TASK run on Li2TlI3 in P-4m2, no. 115 (remark: doubtful) finished: harmonic average of the effective mass of holes over crystal directions = 1.291 m0
r2SCAN run on Au2ZnSnTe4 in I-4, no. 82 finished: volume = 31.5 Å³ per atom
LAK run on SrCaPI in R3m, no. 160, in the unit cell of SrCaAsI finished: theoretical minimum direct band gap = 2.452 eV
AM05 run on Ti2FeCoAl8 in I4/mmm, no. 139, in the unit cell of Mn2FeCoAl8 finished: net spin moment = 0.05 μB/atom
PBEsol run on Mg2AuZn3 in R-3m, no. 166 (remark: without LO-TO splitting) finished: maximum zone-center phonon frequency (no LO-TO splitting) = 281 cm⁻¹
PBEsol run on Y2BiTe in R-3m, no. 166 finished: lowest zone-center optical phonon frequency (negative if imaginary) = 105.7 cm⁻¹
BEEF-vdW run on 3R-niobium diselenide, +0.5% equibiaxial strain in (0001) (remark: without LO-TO splitting) finished: maximum zone-center phonon frequency (no LO-TO splitting) = 270 cm⁻¹
vdW-DF3-opt1 run on TiTa7 in P4/mmm, no. 123 finished: theoretical VBM–CBM gap = 0.00 eV
OFR2 run on ordered AgAlS0.5Se1.5 in C2, no. 5, +3.6% strain applied along the [100] axis finished: E_strain = 4.011 meV atom⁻¹, uniaxial stress (tension positive) = 1.647 GPa
SCAN run on MgGeO3 in C2/m finished: theoretical VBM–CBM gap = 3.47 eV; vs measured: MgGeO3 (Pbca): optical gap = 5.68 eV (polycrystal, 295 K, diffuse reflectance)
r2SCAN+rVV10 run on YCs2BiSeS3 in Pm, no. 6 finished: theoretical VBM–CBM gap = 2.18 eV
LDA run on ZrPd4Pt4 in Cm, no. 8 finished: mean density of states in a window of roughly ±0.4 eV centred on EF = 0.894 states/eV per atom
PBEsol run on HfZrN2 in Pmma finished: ΘD (elastic) = 573.5 K
HSE06 run on Au2B in Pnnm, no. 58 finished: mean density of states in a window of roughly ±0.4 eV centred on EF = 0.243 states/eV per atom, maximum phonon frequency at Γ (simulation cell) = 532.8 cm⁻¹
EV93 run on LaCuO2 in P6_3/mmc, no. 194 finished: ⟨ε∞⟩ = 4.651, directionally averaged long-wavelength refractive index = 2.157, linear birefringence (e-ray index minus o-ray index) = -0.112
r2SCAN run on ordered In0.25Ga0.5Al0.25P in P-42m, no. 111 finished: a-axis lattice constant = 5.564 Å, unit-cell parameter c = 5.585 Å, density = 3.890 g/cm3, avg. NN distance rNN = 2.397 Å, mean separation ⟨d⟩ between phosphorus and its 4 closest neighbors = 2.414 Å
BLYP run on Li3SO4F in P-43m finished: formation enthalpy = -2.04 eV atom⁻¹
PET-OMAD-S (machine-learned potential) run on Tl4SbBi3 in P-43m, no. 215 finished: incompressibility = 32 GPa
optB88-vdW run on HfNbInC in P-3m1, no. 164 finished: mean density of states in a window of roughly ±0.2 eV centred on EF = 0.284 states/eV per atom
WC run on ScZn5 in F-43m, on the lattice of ScCu5 finished: mean density of states in a window of roughly ±0.2 eV centred on EF = 0.368 states/eV per atom
HSE12 run on TiVGe in P4/nmm, no. 129 finished: mean density of states in a window of roughly ±0.2 eV centred on EF = 0.399 states/eV per atom
PBEsol run on Sr2AlAsO6 in Fm-3m, no. 225, +1% strain applied along the [111] axis finished: lowest zone-center optical phonon frequency (negative if imaginary) = 83.96 cm⁻¹
HSE06 run on Ag3Sb in Pmmn, no. 59 finished: volume = 19.7 Å³ per atom; vs measured: volume = 19.03 Å³/atom (diffraction)
r2SCAN run on BaAl2C2 in P-3m1, no. 164 finished: formation enthalpy = -0.14 eV atom⁻¹